First-principles data

Ca<sub>4</sub>Pt<sub>4</sub>ZnCd (No. 59), superlattice with a 2 + 2 repeat | HSE06 | DOS within ~0.4 eV of E<sub>F</sub>: 0.322 states/eV per atom
ZnRuPt<sub>3</sub> (No. 10), superlattice with a 1 + 1 repeat | r2SCAN | mean separation ⟨d⟩ between zinc and its 12 closest neighbors: 2.715 angstrom | mean separation ⟨d⟩ between ruthenium and its 12 closest neighbors: 2.717 angstrom
In<sub>2</sub>AlGaN<sub>3</sub>As (No. 156), superlattice with a 2 + 2 repeat | r2SCAN | ρ<sub>calc</sub>: 5.783 g cm⁻³ | mean nearest-neighbour distance: 2.047 angstrom | lattice parameter a: 3.551 angstrom | c: 23.31 angstrom | average Ga nearest-neighbor distance: 1.931 angstrom | average Al nearest-neighbor distance: 1.866 angstrom
LaYC<sub>4</sub> (No. 129), superlattice with a 2 + 2 repeat | r2SCAN-L | volume: 15.5 Å³/atom
LaCePt<sub>8</sub> (No. 123), superlattice with a 1 + 1 repeat | optPBE-vdW (remark: doubtful) | refractive index n (λ = 589 nm): 3.526
Ru2NiPt8Au (Pmm2), 1 + 1 superlattice | PBEsol | DOS within ~0.4 eV of E<sub>F</sub>: 1.475 states/eV per atom | DOS spin polarization near E<sub>F</sub>: -6.37 % | highest spin moment of any atom: 0.662 μ_B
Sc2NiPd (P4/mmm), 4 + 4 superlattice | r2SCAN | DOS within ~0.4 eV of E<sub>F</sub>: 0.627 states/eV per atom
InGaBiAs (No. 25), superlattice with a 1 + 1 repeat | PBEsol | volume: 29.8 Å³/atom
Cs3RbSn4Bi2Sb2 (Cm), 1 + 1 superlattice | r2SCAN-L (remark: doubtful: the gap is so narrow that the bands may be inverted) | direction-averaged hole mass m<sub>h</sub> (harmonic mean): 0.243 mₑ
MgAgP (P4/nmm) | r2SCAN+D3(BJ) | volume: 17.3 Å³/atom
Ca<sub>4</sub>Cu<sub>3</sub>Ag<sub>3</sub>Ga<sub>2</sub> (No. 166), superlattice with a 1 + 1 repeat | OFR2 (remark: doubtful: it includes the strain energy of another functional's geometry) | enthalpy of formation: -0.24 eV per atom
VGe2 (I4/mmm) | LDA | DOS within ~0.4 eV of E<sub>F</sub>: 0.457 states/eV per atom
LaZrCo<sub>2</sub>SiGe (No. 13), superlattice with a 2 + 2 repeat | r2SCAN | DOS within ~0.4 eV of E<sub>F</sub>: 0.694 states/eV per atom
Y<sub>2</sub>AuPb (No. 11) | OFR2 (remark: doubtful: it includes the strain energy of another functional's geometry) | enthalpy of formation: -0.76 eV per atom
MoPt2-type VPt<sub>2</sub> | PET-MAD-S 1.6 (machine-learned potential) | enthalpy of formation: -0.59 eV per atom; vs lab value: formation enthalpy = -111.6 kJ/mol (direct synthesis calorimetry at 1473 K)
InAl<sub>2</sub>NAsP (No. 6), superlattice with a 1 + 1 repeat | HSE12s | computed electronic band gap: 0.33 eV